Calculated properties

Calculations on Ru4Rh (I4/mmm) with PBE yield a DOS within ~0.2 eV of E_F of 1.087 states/eV per atom, a Drude plasma energy ħω_p averaged over directions of 8.244 eV, an ab-plane unscreened plasma frequency of 8.720 eV, a c-axis Drude plasma frequency of 7.199 eV, a product of resistivity and electron mean free path, averaged over directions of 4.724 10⁻¹⁶ Ω m² and an in-plane ρλ product of 4.201 10⁻¹⁶ Ω m².
With PET-MAD-S 1.6 (machine-learned potential), we obtain for tetragonal AlScN₂ (#123) ((001) in-plane biaxial strain of -1%) a total energy per atom referenced to zero strain of 3.016 meV per atom and a mean in-plane normal stress in the tension-positive convention of -4.989 GPa.
With PET-OMat-S (machine-learned potential), we obtain for monoclinic NbCoO₂S₂ (#6) (at a pressure of 8 GPa) an average volume per atom of 13.4 A^3/atom.
With PBE+SOC, we obtain for trigonal MoReS₂Te₂ (#156) a DOS within ~0.2 eV of E_F of 0.420 states/eV per atom.
Calculations on rhombohedral Cu₂Li₇N₃ (#166) with MACE-MPA-0+D3(BJ) (machine-learned potential) yield an elastic stiffness coefficient c44 of 20.22 GPa.
With MACE-MPA-0+D3(BJ) (machine-learned potential), we obtain for tetragonal SnPbSr₆O₂ (#123) an average volume per atom of 26.7 A^3/atom.
With PBE, we obtain for h-WO₃ (#191) (at a pressure of 10 GPa) a calculated direct band gap of 1.527 eV. As measured, WO3 (P21/c) at ambient pressure has a smallest direct gap of 3.5 eV (direct optical gap, photoelectrochemical).
Calculations on tetragonal Mg₂SSe (#115) with PBE yield a calculated E_g of 2.78 eV.
With optB88-vdW, we obtain for Cu3Au-type Pt₃Ti a ν_VRH of 0.304, a v_L (polycrystal) of 4.721 km/s, a S-wave velocity of the polycrystalline material of 2.504 km/s and a Debye temperature from elastic constants of 334.6 K.
With MACE-MPA-0 (machine-learned potential), we obtain for rhombohedral ZrGeO₄ (#166) (remark: doubtful: it relaxed to a cell whose proportions differ from the given one's by over 8%) an incompressibility of 212 GPa. As measured, ZrGeO4 (I41/a) has a bulk modulus of 238 GPa (high-pressure angle-dispersive powder X-ray diffraction).
With r2SCAN+rVV10, we obtain for 2H-WS2 (P63/mmc) an isotropic shear modulus μ (Hill approximation) of 43.20 GPa, an E_VRH of 104.7 GPa, an elastic stiffness coefficient c11 of 256.2 GPa, an elastic stiffness coefficient c12 of 59.39 GPa and an elastic stiffness coefficient c13 of 10.06 GPa. When WS2 (P63/mmc) is measured, the Young's modulus is 302.4 GPa (monolayer).
Calculations on Ag2In2SeTe3 (C2) (-2.4% biaxial strain in the (001) plane) with PBEsol yield a largest Te–ligand distance in the first coordination shell of 2.795 Å and an ε_zz (z normal to the (001) plane) of 2.951 %.
Calculations on orthorhombic HfSiO₄ (#47) (at a pressure of 5 GPa) with PBEsol yield an average volume per atom of 10.1 A^3/atom. Experiment gives HfSiO4 (I41/amd) at ambient pressure a volume of 10.73 Å³/atom (diffraction).
Calculations on trigonal Zn₄SSe₂Te (#156) with PBE yield a wavenumber of the lowest-lying optical phonon at the Brillouin zone centre (negative if imaginary) of 36.28 cm-1.
With PBEsol, we obtain for hexagonal Sn₆Re₆Lu (#191) ((0001) in-plane biaxial strain of +2.4%) an ε_zz (z normal to the (0001) plane) of -1.908 %.
With PBE, we obtain for alpha-Al2S3 (P61) (+2% biaxial strain in the (0001) plane) a static ε_r of 8.3.
Calculations on hexagonal close-packed Zn with PBE yield an average volume per atom of 15.0 A^3/atom. Experimentally, it has a volume of 15.21 Å³/atom (diffraction).
Calculations on monoclinic Zn₇MgO₈ (#6) with rigid-ion Morse (force field) yield an average volume per atom of 11.7 A^3/atom.
With MACE-MPA-0 (machine-learned potential), we obtain for orthorhombic Sn₂SiGeSe₈ (#47) an average volume per atom of 26.0 A^3/atom.
With GW (G0W0 from PBEsol), we obtain for cubic TiSrO₃ (#221) (under uniaxial strain of +1% in the [001] direction) a calculated direct band gap of 3.613 eV. Experimentally, unstrained TiSrO3 (cubic perovskite, Pm-3m) has a smallest direct gap of 3.77 eV (single crystal, 300 K, spectroscopic ellipsometry).
With PET-OMat-S (machine-learned potential), we obtain for TlGa2P3 (I-4m2) (remark: without LO-TO splitting) a highest-frequency Γ mode without LO–TO splitting of 336 cm-1.
Calculations on BaPbSn2O6 (P4/mmm) with HSE06@PBE yield a calculated E_g of 2.85 eV.
With MACE-MPA-0 (machine-learned potential), we obtain for orthorhombic Nb₂TaHfC₄ (#65) an isotropic shear modulus μ (Hill approximation) of 204.5 GPa, an E_VRH of 508.9 GPa, a ν_VRH of 0.244, a v_L (polycrystal) of 7.541 km/s, a S-wave velocity of the polycrystalline material of 4.386 km/s and a Debye temperature from elastic constants of 640.3 K.
With PBEsol, we obtain for monoclinic MnMg₃O₄ (#12) (under uniaxial strain of -1.5% in the [001] direction) a length of lattice vector a of 10.06 Å, a unit-cell edge length b of 3.012 Å, a c of 5.155 Å, a crystal density of 4.145 g/cm^3, a mean distance to the closest neighbouring atom of 2.100 Å and a shortest Mg–neighbor distance in the first coordination shell of 2.091 Å.
With PBE, we obtain for monoclinic Ge₂STe (#8) (under uniaxial strain of -1.2% in the [100] direction) a total energy per atom referenced to zero strain of 0.308 meV per atom and a stress along the uniaxial loading direction (positive for tension) of -0.330 GPa.
Calculations on Hf2WC3 (I4/mmm) with PBEsol yield an average volume per atom of 11.4 A^3/atom.
With HSE06, we obtain for a sheet of SrSnSe2Te (remark: doubtful: this k-mesh is coarse for a metal) a work function Φ of 5.55 eV.
Calculations on triclinic V₂O₅ (#2) ((100) in-plane biaxial strain of +3%) with PBE+D3(BJ) yield a total energy per atom referenced to zero strain of 17.17 meV per atom and a mean in-plane normal stress in the tension-positive convention of 7.202 GPa.
With PBE, we obtain for monoclinic Zn₅Cd₃S₅Se₃ (#8) (under uniaxial strain of +0.8% in the [010] direction) a largest Cd–ligand distance in the first coordination shell of 2.645 Å and an average transverse strain of -0.234 %.
With PBEsol, we obtain for tetragonal MoWO₆ (#103) (at a pressure of 2.5 GPa) a (V − V_0)/V_0 of -3.349 %.
With GFN1-xTB (tight binding), we obtain for diamond (C) ((001) in-plane biaxial strain of +1.5%) an average volume per atom of 5.7 A^3/atom. In experiments on unstrained C (Fd-3m), the volume is 5.67 Å³/atom (323 K, diffraction).
With PBE, we obtain for zinc-blende AlAs (F-43m) (remark: without LO-TO splitting) a highest-frequency Γ mode without LO–TO splitting of 346 cm-1. When it is measured, the highest zone-centre phonon is 363 cm⁻¹ (zinc blende, Raman).